(010) orthorhombic lanthanum orthotantalate surface, 15.0 Å film by GGA-PBE -> ionization potential 6.1 eV
(001) Li$_{2}$HOI surface in Pnma, No. 62, 9.7 Å film by PBE+D4 -> ionization potential 5.8 eV
zabuyelite (Li2CO3) in C2/c, (001) surface, 5.8 Å film by PBE0@PBE -> ionization potential 7.8 eV
zinc-blende SiGe in F-43m, (110) surface, 17.6 Å film, hydrogen-capped by rSCAN -> ionization potential 4.6 eV
NaBiF4 in R-3m, (11-20) surface, 4.1 Å film by PBE0@PBE -> ionization potential 8.5 eV
zinc-blende CdTe in F-43m, (110) surface, 9.4 Å film by GGA-PBE -> ionization potential 5.3 eV; vs experimental value: ionisation energy 5.78 eV ((110) face)
PbSnI$_{6}$ in R3, No. 146, isolated sheet, 2 layers by HSE03 -> ionization potential 6.5 eV
HfSnO4 in Cmmm, (010) surface, 6.9 Å film by GGA-PBEsol -> ionization potential 7.5 eV
GeSb2Se4, sheet by rev-vdW-DF2 (remark: doubtful) -> ionization potential 5.0 eV
ordered Sb$_{2}$Se$_{1.5}$Te$_{1.5}$, isolated sheet by r²SCAN (remark: doubtful) -> ionization potential 5.3 eV
(010) monoclinic hafnium(IV) oxide surface, 5.2 Å film by revPBE -> ionization potential 3.6 eV
(11$\bar{2}$0) NaCuCl$_{2}$ surface in P3m1, No. 156, 6.1 Å film by r2SCAN+D3(BJ) -> ionization potential 4.8 eV
(100) InAl$_{2}$Sb$_{3}$ surface in I$\bar{4}$m2, No. 119, 4.4 Å film by r2SCAN+D4 -> ionization potential 5.2 eV
MoSTe in Cm, No. 8, isolated sheet, 2 layers by GGA-PBE (remark: doubtful) -> ionization potential 4.5 eV
(001) Co$_{2}$SbAsS$_{2}$ surface in P2$_{1}$, No. 4, 17.2 Å film by GGA-PBE -> ionization potential 4.8 eV
(100) ordered AlAs$_{0.4}$Sb$_{0.6}$ surface in I$\bar{4}$m2, No. 119, 8.5 Å film by GGA-PBEsol -> ionization potential 4.9 eV
(010) ordered Sn$_{0.5}$Si$_{0.5}$O$_{2}$ surface in Cmmm, No. 65, 12.7 Å film by LDA -> ionization potential 7.6 eV
(001) Rb$_{5}$H$_{4}$Cl surface in I4/mmm, No. 139, 12.4 Å film by LDA -> ionization potential 3.8 eV
(11$\bar{2}$0) GeSi$_{2}$ surface in P3m1, No. 156, 5.9 Å film, hydrogen-capped by GGA-PBE -> ionization potential 4.8 eV
(100) perovskite sodium metaantimonate surface in Pnma, No. 62, 11.0 Å film by LDA -> ionization potential 6.2 eV
ordered SnS$_{0.5}$Se$_{0.5}$ in Pmc2$_{1}$, No. 26, isolated sheet, 1 layer by GGA-PBE (remark: doubtful) -> ionization potential 4.6 eV
InGaP2 in P3m1, (11-20) surface, 10.0 Å film by GGA-PBEsol -> ionization potential 5.3 eV
GeSi2C2Sn in P3m1, (11-20) surface, 7.1 Å film by GGA-PBE -> ionization potential 4.3 eV
(10$\bar{1}$0) wurtzite aluminium arsenide surface, 6.9 Å film by LDA -> ionization potential 5.6 eV; vs experimental value: AlAs (F-43m): ionisation energy 6 eV
(010) monoclinic zirconium(IV) oxide surface, 10.4 Å film by GGA-PBEsol -> ionization potential 3.6 eV
InGaSSe, isolated sheet by GGA-PBEsol (remark: doubtful) -> ionization potential 5.9 eV
cadmium(II) selenide, (10$\bar{1}$0) thin film, about 15 Å thick, with S for the outermost Se by GGA-PBEsol -> ionization potential 5.8 eV
GaAl2SbAs2 in I-4m2, (100) surface, 8.4 Å film by RPBE -> ionization potential 4.6 eV
(101) SnSi$_{2}$ surface in I4$_{1}$/amd, No. 141, 8.0 Å film, hydrogen-capped by AM05 -> ionization potential 4.3 eV
SnSb$_{2}$Te$_{4}$ in R$\bar{3}$m, No. 166, isolated sheet, 2 layers by rev-vdW-DF2 -> ionization potential 4.9 eV
Ge$_{4}$S$_{2}$SeTe in Cm, No. 8, isolated sheet, 1 layer by LDA (remark: doubtful) -> ionization potential 5.0 eV
(11$\bar{2}$0) K$_{4}$ZnPAs surface in R3m, No. 160, 14.1 Å film by GGA-PBEsol -> ionization potential 2.9 eV